{"compound": "Al2ZnSeS3", "space_group": "Cm", "method": "r2SCAN meta-GGA", "volume [Å³ per atom]": 21.4}
{"compound": "WZnBa2O6", "space_group": "Fm-3m", "method": "HSE06 hybrid DFT", "volume [Å³ per atom]": 13.4, "measured": "volume 13.37 Å³/atom (diffraction)"}
{"compound": "Bi2BaO4", "space_group": "C2/m", "method": "PET-OMAD-S+D3(BJ) (machine-learned potential)", "volume [Å³ per atom]": 17.5}
{"compound": "Li3LaAs2", "space_group": "P-3m1", "method": "DFT (PBEsol)", "volume [Å³ per atom]": 18.7}
{"compound": "hexagonal ZnLiSb", "method": "r2SCAN meta-GGA", "volume [Å³ per atom]": 20.2}
{"compound": "Al5In2P4As3", "space_group": "R3m", "method": "r2SCAN+SOC", "volume [Å³ per atom]": 22.9}
{"compound": "ZnZr2Si", "space_group": "P4/mmm", "method": "DFT (PBEsol)", "volume [Å³ per atom]": 17.5}
{"compound": "BiAgCs2Cl6 double perovskite", "method": "DFT-LDA", "volume [Å³ per atom]": 28.7, "measured": "volume 31.43 Å³/atom (293 K, diffraction)"}